First-principles data

rhombohedral Hf2V3Pt intermetallic in R-3m; HSE06; E_form -0.49 eV atom⁻¹
hexagonal yttrium platinum zinc silicide (Y3PtZn3Si2) in P-62m; r2SCAN+rVV10 (remark: doubtful: it includes the strain energy of another functional's geometry); E_form -0.85 eV atom⁻¹
SrLa2O2F4 in I4/mmm; PBEsol; E_form -3.78 eV atom⁻¹
rhombohedral Ca2CdTeO6 in R3; RPA@r2SCAN; E_form -2.19 eV atom⁻¹
Pb4Mg3Se2Te5 in R3m; AM05 (remark: doubtful: it includes the strain energy of another functional's geometry); E_form -0.50 eV atom⁻¹
triclinic magnesium bismuth fluoride (MgBi2F12) in P-1; PET-MAD-S 1.6+D3(BJ) (machine-learned potential); E_form -2.39 eV atom⁻¹
triclinic HfZr2Se3S3 in P1; HSE06+D3(BJ); E_form -1.70 eV atom⁻¹
rhombohedral molybdenum gallium carbide (Mo2GaC) in R3m; RPA@r2SCAN; E_form -0.15 eV atom⁻¹
rhombohedral Zr2RuAl3 intermetallic in R-3m; r2SCAN; E_form -0.67 eV atom⁻¹
orthorhombic In4AuSb2As3 in Imm2; BEEF-vdW; E_form -0.05 eV atom⁻¹
cubic rubidium potassium sodium phosphide (RbKNaP) in F-43m; MACE-MPA-0 (machine-learned potential); E_form -0.18 eV atom⁻¹
monoclinic GaSeCl in P21/m; rVV10; E_form -0.87 eV atom⁻¹
tetragonal lithium oxide (Li2O) in P42/mnm; OFR2; E_form -1.78 eV atom⁻¹ [measured: Li2O (cubic, Fm-3m): formation enthalpy = -597.9 kJ/mol (298.15 K)]
cubic Zr2C in Fd-3m; optB88-vdW (remark: doubtful: it includes the strain energy of another functional's geometry); E_form -0.74 eV atom⁻¹
V3SnN in Pm-3m; HSE06; E_form -0.54 eV atom⁻¹
monoclinic yttrium indium bismuth oxide (Y3In3Bi2O14) in C2; BLYP (remark: doubtful: it includes the strain energy of another functional's geometry); E_form -2.02 eV atom⁻¹
rhombohedral SrMgNBr in R-3m; r2SCAN; E_form -1.29 eV atom⁻¹
TaTiVCu in Ama2; PBEsol; E_form 0.03 eV atom⁻¹
hexagonal Au3Cu intermetallic in P63/mmc; r2SCAN; E_form -0.02 eV atom⁻¹ [measured: Au3Cu (phase not stated): formation enthalpy = -16.1 kJ/mol (298 K)]
Al5AsSb4 in R3m; r2SCAN+SOC; E_form -0.31 eV atom⁻¹
monoclinic MoGaOBr4 in C2; r2SCAN+rVV10 (remark: doubtful: it includes the strain energy of another functional's geometry); E_form -1.11 eV atom⁻¹
orthorhombic cesium magnesium copper selenide (CsMgCuSe2) in Cmme; rev-vdW-DF2 (remark: doubtful: it includes the strain energy of another functional's geometry); E_form -0.98 eV atom⁻¹
monoclinic MgCu2GeSeTe3 in Cm; PET-MAD-S 1.6+D3(BJ) (machine-learned potential); E_form -0.38 eV atom⁻¹
PNO in P32; LAK (remark: doubtful: it includes the strain energy of another functional's geometry); E_form -1.34 eV atom⁻¹ [measured: PNO (alloy, I-42d): formation enthalpy = -1.284 eV/atom (298 K, high-temperature solution calorimetry in sodium molybdate melt)]
Zr3In2Si in P4/mmm; PBEsol; E_form -0.47 eV atom⁻¹
orthorhombic palladium copper sulfide (PdCuS2) in Pmna; PET-OMAD-S (machine-learned potential); E_form -0.30 eV atom⁻¹
tetragonal MnPtCoNi5 intermetallic in P4/mmm; PBEsol; E_form -0.04 eV atom⁻¹
triclinic AlPOSe3 in P1; r2SCAN+D3(BJ) (remark: doubtful: it includes the strain energy of another functional's geometry); E_form -0.96 eV atom⁻¹
tetragonal MgZrRuCu intermetallic in P4mm; PBEsol; E_form -0.20 eV atom⁻¹
tetragonal Ba4ZnAu intermetallic in P4/mmm; r2SCAN+D4+SOC; E_form -0.25 eV atom⁻¹
SrZnSbH in P3m1; PBEsol; E_form -0.65 eV atom⁻¹
trigonal SrH2CdO2Cl2 in P3m1; HSE06; E_form -1.68 eV atom⁻¹